Calculated properties

WC run on Ba4Ag in Pm-3m finished: heat of formation = -0.05 eV per atom
DFT-PBEsol run on Ni4ZnSb in C2/m finished: Debye temperature ΘD from the average sound velocity = 339.4 K
DFT (r2SCAN) run on Ca6AlPbO2 in Fm-3m finished: heat of formation = -1.57 eV per atom
DFT-PBEsol run on Ca2CuSi in Amm2 finished: heat of formation = -0.34 eV per atom
optB86b-vdW+U run on KSmSe2 in R-3m finished: density of electronic states g(E) within roughly 0.2 eV on either side of the Fermi level = 1.235 states/eV per atom, mean Fermi speed = 1.357 10⁵ m/s, near-EF spin polarization = 67.01 %, largest on-site spin moment = 5.333 μ_B
r2SCAN+D3(BJ)-ATM run on α-PbO2-type GeO2 in Pbcn, +3% shear deformation between [010] and [100] finished: minimum optical phonon frequency ω_min at the Γ point (imaginary modes negative) = 198.5 cm-1, orientationally averaged electronic relative permittivity εr,∞ = 4.090, zero-frequency electronic refractive index (directional average) = 2.022; vs observed: unstrained GeO2 (P42/mnm): electronic permittivity 4.4 (along c); unstrained GeO2 (amorphous): refractive index 1.6176 (at 486 nm)
PET-OMat-S (machine-learned potential) run on VZn5 in P2/m, at the lattice parameters of ZrZn5 finished: minimum optical phonon frequency ω_min at the Γ point (imaginary modes negative) = 85.58 cm-1
r2SCAN+rVV10 run on Sc2GeSb2Te7 in P-3m1, +2% (0001) biaxial strain, out-of-plane dimension fixed finished: theoretical energy band gap = 0.57 eV
rev-vdW-DF2 run on Ti2Se in P6_3/mmc, -3.6% (0001) biaxial strain (remark: without LO-TO splitting) finished: highest phonon wavenumber at q = 0 (without LO–TO splitting) = 337 cm-1
PBEsol+DMFT run on Co2PdPt in P4/mmm finished: maximum PM-phase persistent d-shell moment = 1.726 μ_B, largest instantaneous d-shell moment m_inst = 1.940 μ_B
DFT-PBEsol run on EuAg5 in F-43m (remark: without LO-TO splitting) finished: highest phonon wavenumber at q = 0 (without LO–TO splitting) = 246 cm-1
DFT (r2SCAN) run on ZnHOF in R3m, R3m symmetry prior to optimization finished: heat of formation = -1.80 eV per atom
MACE-MPA-0 (machine-learned potential) run on SrMg2Sn2 in I4/mmm (remark: without LO-TO splitting) finished: highest phonon wavenumber at q = 0 (without LO–TO splitting) = 222 cm-1
PET-OMat-S (machine-learned potential) run on CoIrNi4Cu2 in I4/mmm finished: heat of formation = 0.02 eV per atom
AM05 run on MoAl in P4/mmm finished: minimum optical phonon frequency ω_min at the Γ point (imaginary modes negative) = 206.5 cm-1
DFT (r2SCAN) run on BaMn2Pb2 in Fmmm finished: density of electronic states g(E) within roughly 0.4 eV on either side of the Fermi level = 0.387 states/eV per atom, near-EF spin polarization = 5.10 %, maximum phonon frequency at Γ (simulation cell) = 174.3 cm-1, largest on-site spin moment = 4.303 μ_B
DFT (LDA) run on NaTlCaS2 in C2/m finished: heat of formation = -1.36 eV per atom
DFT (LDA) run on Ga2AlBAs4 in P-42m (remark: without LO-TO splitting) finished: highest phonon wavenumber at q = 0 (without LO–TO splitting) = 538 cm-1
DFT (LDA) run on Al8PAs7 in R3m (remark: doubtful: it includes the strain energy of another functional's geometry) finished: heat of formation = -0.51 eV per atom
OFR2 run on LiGePSe in R3m finished: heat of formation = -0.48 eV per atom
DFT-PBEsol run on stannite Cu2ZnGeTe4 finished: cell volume per atom = 26.6 Å³/atom
DFT-PBEsol run on Sc2ZnSnO6 in R3 finished: bulk modulus B0 = 169 GPa
hybrid DFT (HSE06) run on Ti2TaAl3 in P-3m1 finished: theoretical energy band gap = 0.00 eV
DFT (r2SCAN) run on ordered Cs1.25K0.75S0.5Se0.5 in Cm finished: CBM effective mass = 0.36 m_e
hybrid DFT (HSE06) run on ordered AlP0.2Sb0.8 in I-4 finished: theoretical energy band gap = 1.79 eV
DFT-PBEsol run on Li2RaPbSe4 in I-42m finished: minimum optical phonon frequency ω_min at the Γ point (imaginary modes negative) = 49.82 cm-1
hybrid DFT (HSE06) run on ordered GaAs0.8Sb0.2 in I-4m2 (remark: without LO-TO splitting) finished: highest phonon wavenumber at q = 0 (without LO–TO splitting) = 275 cm-1
DFT (r2SCAN) run on ordered In2Si0.5Ge1.5O7 in R-3m (remark: doubtful) finished: direction-averaged hole mass mh (harmonic mean) = 4.682 m_e
SG4 run on CuSnBi in F-43m, at 3 GPa (remark: without LO-TO splitting) finished: highest phonon wavenumber at q = 0 (without LO–TO splitting) = 131 cm-1
hybrid DFT (HSE06) run on Ag5Al in P4/mmm, +1.5% [100] uniaxial strain finished: cell volume per atom = 17.4 Å³/atom
SOGGA run on δ-AuSn in P63/mmc, +1% uniaxial strain along [11-20] finished: density of electronic states g(E) within roughly 0.2 eV on either side of the Fermi level = 0.321 states/eV per atom, mean Fermi speed = 11.26 10⁵ m/s
TASK run on Li2BiIO6 in Fm-3m finished: direction-averaged hole mass mh (harmonic mean) = 0.537 m_e